Simulation summary

Calculations on orthorhombic Hf2 Mo1 Si4 Zr1 in #47 with revPBE yield an average DOS within approximately ±0.2 eV of the Fermi level of 0.570 states/eV per atom.
Calculations on tetragonal Mg1 O2 Sn1 in #123 with PBEsol yield an average DOS within approximately ±0.2 eV of the Fermi level of 0.089 states/eV per atom.
Calculations on a 2D sheet of Re1 S4 Sn1 with LDA (VWN) (remark: doubtful) yield an average DOS within approximately ±0.2 eV of the Fermi level of 0.179 states/eV per atom.
Calculations on BiCoO3 in P4mm (at 6 GPa) with LDA (remark: doubtful) yield an average DOS within approximately ±0.2 eV of the Fermi level of 0.523 states/eV per atom.
With optB88-vdW, we obtain for orthorhombic C1 N1 Ta1 W1 in #25 (ε_biax = +2% in the (001) plane) an average DOS within approximately ±0.2 eV of the Fermi level of 0.065 states/eV per atom.
With PBEsol, we obtain for orthorhombic C1 Ge1 Si4 in #44 an average DOS within approximately ±0.2 eV of the Fermi level of 0.077 states/eV per atom.
Calculations on cubic In1 Ir1 in #221 (+3% (001) biaxial strain, out-of-plane dimension fixed) with WC yield an average DOS within approximately ±0.2 eV of the Fermi level of 0.612 states/eV per atom and a Fermi velocity averaged over the Fermi surface of 3.365 10⁵ m/s.
Calculations on trigonal ordered W0.5Mo0.5N in #156 (ε_biax = +3% in the (10-10) plane) with PBE (remark: doubtful: the average over energy may be far from the value at the Fermi level itself, and can even change the other way) yield an average DOS within approximately ±0.2 eV of the Fermi level of 0.670 states/eV per atom.
With PW91, we obtain for rhombohedral ordered NiGe0.25Si0.75 in #146 (+1% (0001) biaxial strain, out-of-plane dimension fixed) an average DOS within approximately ±0.2 eV of the Fermi level of 0.366 states/eV per atom.
With PBEsol, we obtain for orthorhombic Co3 Pt1 Si4 in #38 (ε_biax = +0.5% in the (010) plane) an average DOS within approximately ±0.2 eV of the Fermi level of 0.598 states/eV per atom, a DOS spin polarization near E_F of -25.86 %, a maximum local spin moment of 0.428 μB, a strain energy of 0.400 meV atom⁻¹ and a mean in-plane stress σ_∥ (positive = tensile) of 1.309 GPa.
With PBE, we obtain for epsilon-Ag3Sn in Pmmn (+2.25% uniaxial strain along [100]) an average DOS within approximately ±0.2 eV of the Fermi level of 0.282 states/eV per atom, a strain energy of 1.853 meV atom⁻¹ and a uniaxial stress (tension positive) of 1.479 GPa.
With PBE, we obtain for tetragonal N3 Ta1 Zr2 in #139 an average DOS within approximately ±0.2 eV of the Fermi level of 0.361 states/eV per atom.
Calculations on orthorhombic Ga6 Nb1 W2 in #21 with PBE yield an average DOS within approximately ±0.2 eV of the Fermi level of 0.614 states/eV per atom.
Calculations on monoclinic Co1 Fe2 Mn1 Ni2 in #10 (+1.6% uniaxial deformation along [010]) with PBE yield an average DOS within approximately ±0.2 eV of the Fermi level of 0.714 states/eV per atom, a DOS spin polarization near E_F of -45.30 %, a maximum local spin moment of 3.206 μB, a strain energy of 1.242 meV atom⁻¹ and a uniaxial stress (tension positive) of 2.044 GPa.
With PBE+D3(BJ), we obtain for SrAl2Si2 in P-3m1 (-3% biaxial strain in the (0001) plane) an average DOS within approximately ±0.2 eV of the Fermi level of 0.108 states/eV per atom.
With optB88-vdW, we obtain for orthorhombic Si2 V1 Zr1 in #47 an average DOS within approximately ±0.2 eV of the Fermi level of 0.764 states/eV per atom.
Calculations on 1T-TiSe2 in #164 with rev-vdW-DF2 yield an average DOS within approximately ±0.2 eV of the Fermi level of 0.314 states/eV per atom and a Fermi velocity averaged over the Fermi surface of 4.174 10⁵ m/s.
Calculations on tetragonal Ca1 Si2 Tl2 in #99 with r2SCAN+D3(BJ) (remark: doubtful) yield an average DOS within approximately ±0.2 eV of the Fermi level of 0.213 states/eV per atom.
Calculations on rhombohedral Au1 O2 V1 in #166 with PBE (remark: doubtful) yield an average DOS within approximately ±0.2 eV of the Fermi level of 0.805 states/eV per atom and a Fermi velocity averaged over the Fermi surface of 2.859 10⁵ m/s.
Calculations on trigonal Ni2 Ru1 Si6 in #164 (sheared by +1.5% between the [11-20] and [1-100] axes) with AM05 yield an average DOS within approximately ±0.2 eV of the Fermi level of 0.254 states/eV per atom.
Calculations on monoclinic ordered PtNiSi0.5Ge1.5 in #6 (+2.4% uniaxial deformation along [010]) with RPBE yield an average DOS within approximately ±0.2 eV of the Fermi level of 0.329 states/eV per atom.
With RPBE, we obtain for tetragonal Ce1 Ru2 Si2 in #139 (-1.5% (001) biaxial strain, out-of-plane dimension fixed) an average DOS within approximately ±0.2 eV of the Fermi level of 1.101 states/eV per atom.
Calculations on hexagonal Au3 Cu3 Sn2 in #187 with PBEsol yield an average DOS within approximately ±0.2 eV of the Fermi level of 0.275 states/eV per atom.
When Co (Fm-3m) is measured, the Young's modulus is 199.7 GPa (β (fcc), 298 K) and the C11 is 225 GPa (298 K). When Co (ε, hexagonal, P63/mmc) is measured, the shear modulus is 76 GPa. Calculations on Co in Fm-3m with PBE yield an average DOS within approximately ±0.2 eV of the Fermi level of 1.192 states/eV per atom, a Fermi velocity averaged over the Fermi surface of 3.679 10⁵ m/s, a DOS spin polarization near E_F of -74.43 %, an arithmetic mean of the Voigt and Reuss shear moduli of 98.66 GPa, an E_VRH of 254.9 GPa and a second-order elastic constant C11 of 282.4 GPa.
With PBEsol, we obtain for trigonal Eu1 Ge2 in #164 (remark: doubtful) an average DOS within approximately ±0.2 eV of the Fermi level of 0.539 states/eV per atom and a DOS spin polarization near E_F of 63.24 %.
With LDA, we obtain for tetragonal Cl2 Li1 Mg1 in #123 (pressure: 10 GPa) an average DOS within approximately ±0.2 eV of the Fermi level of 0.435 states/eV per atom and a Fermi velocity averaged over the Fermi surface of 4.255 10⁵ m/s.
Calculations on purple plague (AuAl2) in #225 (pressure: 5 GPa) with PBE yield an average DOS within approximately ±0.2 eV of the Fermi level of 0.296 states/eV per atom and a Fermi velocity averaged over the Fermi surface of 10.95 10⁵ m/s.
With AM05, we obtain for ThCr2Si2-type BaRh2As2 in #139 (+2% uniaxial deformation along [100]) an average DOS within approximately ±0.2 eV of the Fermi level of 0.673 states/eV per atom, a strain energy of 2.862 meV atom⁻¹ and a uniaxial stress (tension positive) of 2.314 GPa.
Calculations on Re2SeTe3 in P3m1 (at 6 GPa) with r²SCAN yield an average DOS within approximately ±0.2 eV of the Fermi level of 0.676 states/eV per atom.
Calculations on cubic In1 Te1 in #225 (ε_biax = +0.5% in the (001) plane) with r²SCAN yield an average DOS within approximately ±0.2 eV of the Fermi level of 0.472 states/eV per atom, a strain energy of 0.340 meV atom⁻¹ and a mean in-plane stress σ_∥ (positive = tensile) of 0.309 GPa.
With SCAN, we obtain for L12 ZrAl3 an average DOS within approximately ±0.2 eV of the Fermi level of 0.427 states/eV per atom.
Calculations on trigonal Co5 Mn1 Ni4 in #156 (+1.5% uniaxial deformation along [1-100]) with PBEsol yield an average DOS within approximately ±0.2 eV of the Fermi level of 1.244 states/eV per atom, a DOS spin polarization near E_F of -45.68 %, a maximum local spin moment of 1.722 μB, a strain energy of 2.207 meV atom⁻¹ and a uniaxial stress (tension positive) of 4.437 GPa.